Computed values

| formula | space group | system | experiment | method | result |
|---|---|---|---|---|---|
| Ga2Al2BP5 | R3m | - | - | HSE06 hybrid DFT | computed E_g (direct) 1.739 eV |
| Cd2Hg3S4Se | Imm2 | - | - | DFT (PBEsol) | volume per atom 25.9 A^3/atom |
| C3H12GaN | R3m | - | - | r²SCAN+D3(BJ) | harmonic average of the effective mass of holes over crystal directions 1.917 m0 |
| Au2PdIn | I4/mmm | - | - | r2SCAN meta-GGA | density of states N(E) averaged over approximately E_F ± 0.2 eV 0.339 states/eV per atom; mean Fermi speed 10.87 10⁵ m/s |
| A15 V3Pd | - | - | volume 14.07 Å³/atom (diffraction) | r²SCAN+D3(BJ) | volume per atom 13.4 A^3/atom |
| RuPtCu2Al2 | Fmm2 | on the lattice of RuCoCu2Al2 | - | r²SCAN+rVV10 | density of states N(E) averaged over approximately E_F ± 0.2 eV 0.698 states/eV per atom |
| CoGe | F-43m | - | - | RPA@r²SCAN | relative energy vs. the C2/m polymorph 802.0 meV atom⁻¹ |
| MgHfNi4 | F-43m | - | - | PBEsol+DMFT | highest long-lived on-site d-electron moment in the paramagnetic (PM) phase 0.070 μ_B; maximum equal-time d-shell moment 1.004 μ_B; quasiparticle mass enhancement 1/Z 1.354 |